DFT-r2SCAN predicts that Hf3BC2 (space group Cmcm) has a mean atomic volume of 12.8 Å3/atom.

r²SCAN+rVV10 gives GeSi (space group Pmma) a mean atomic volume of 21.2 Å3/atom.

DFT-r2SCAN predicts that AlPO4 (space group P2_1) has a mean atomic volume of 15.3 Å3/atom. When AlPO4 (P3121) is measured, the volume is 12.86 Å³/atom (diffraction).

DFT-r2SCAN gives Fe6CoPt (space group P4/mmm) a mean atomic volume of 12.2 Å3/atom.

r²SCAN+rVV10 predicts that Au2CmBr5 (space group Pmmn) has a mean atomic volume of 29.6 Å3/atom.

DFT-r2SCAN gives suolunite (Ca2Si2O5(OH)2·H2O) (space group Fdd2) a mean atomic volume of 10.2 Å3/atom. When Ca2Si2O5(OH)2·H2O (Fdd2) is measured, the volume is 10.29 Å³/atom (diffraction).

DFT-r2SCAN predicts that La6NbNi (space group P2_1/m) has a mean atomic volume of 31.5 Å3/atom.

r²SCAN+rVV10 predicts that PbCd3O2(OH)4F2 (space group P2/m) has a mean atomic volume of 11.1 Å3/atom.

r²SCAN+U gives MgCo2O3 (space group Immm) a mean atomic volume of 9.5 Å3/atom.

DFT-HSE06 gives Cd3MnFe4Ga4S16 (space group P-42m) a mean atomic volume of 22.6 Å3/atom.

DFT-r2SCAN gives NiPd2Cu (space group P4/mmm) a mean atomic volume of 13.1 Å3/atom.

r²SCAN+rVV10 gives Al2AsSe5 (space group P21/c) (no spin) a mean atomic volume of 27.9 Å3/atom.

DFT-r2SCAN predicts that In5AlO4 (space group C2/m) has a mean atomic volume of 16.5 Å3/atom.

DFT-HSE06 predicts that Ba2Fe3O6(O2) (space group I-42m) has a mean atomic volume of 18.6 Å3/atom.

DFT-HSE06 predicts that MgBe3GeB3P3O18 (space group P-6c2) has a mean atomic volume of 10.2 Å3/atom.

r²SCAN0 gives B2O3-I a mean atomic volume of 9.0 Å3/atom. When B2O3 (P3121) is measured, the volume is 9.05 Å³/atom (diffraction).

r²SCAN+rVV10 predicts that Au2Sn2O3 (space group Pm) has a mean atomic volume of 14.5 Å3/atom.

r²SCAN+U predicts that GaV2O4 (space group I4_1md) has a mean atomic volume of 10.5 Å3/atom.

DFT-r2SCAN gives CuHfF2 (space group P-4) a mean atomic volume of 12.9 Å3/atom.

r²SCAN+U+rVV10 gives Rb7Mn2I11 (space group R3) a mean atomic volume of 46.2 Å3/atom.

r²SCAN+rVV10 predicts that BiSc2AlTe5 (space group P3m1) has a mean atomic volume of 31.1 Å3/atom.

r²SCAN+rVV10 gives Cu2ZnFeAl3Te8 (space group P-42_1m) a mean atomic volume of 28.3 Å3/atom.

DFT-r2SCAN predicts that YMo2N3 (space group P-31m) has a mean atomic volume of 12.2 Å3/atom.

r²SCAN+rVV10 predicts that AuGeSe3 (space group P21/m) has a mean atomic volume of 25.5 Å3/atom.

r²SCAN+rVV10 predicts that Ta2Ni5Ir2Se (space group I4/mmm) has a mean atomic volume of 14.0 Å3/atom.

DFT-r2SCAN predicts that InTa3N6 (space group Cmcm) has a mean atomic volume of 13.4 Å3/atom.

r²SCAN+U+rVV10 gives CoSbO3 (space group Pc) a mean atomic volume of 12.3 Å3/atom.

DFT-r2SCAN gives Co3B (space group Pnma) a mean atomic volume of 9.2 Å3/atom. As measured, Co3B (Pnma) has a volume of 9.54 Å³/atom (diffraction).

DFT-r2SCAN gives Eu3Dy2Si3 (space group P4/mbm) a mean atomic volume of 27.0 Å3/atom.

r²SCAN+rVV10 predicts that Ir2VO7 (space group P2_1/c) has a mean atomic volume of 11.2 Å3/atom.

r²SCAN+rVV10 gives Pr2B4O8ICl (space group P1) a mean atomic volume of 14.2 Å3/atom.

DFT-r2SCAN gives Zn3InGaN4 (space group Pm) a mean atomic volume of 12.4 Å3/atom.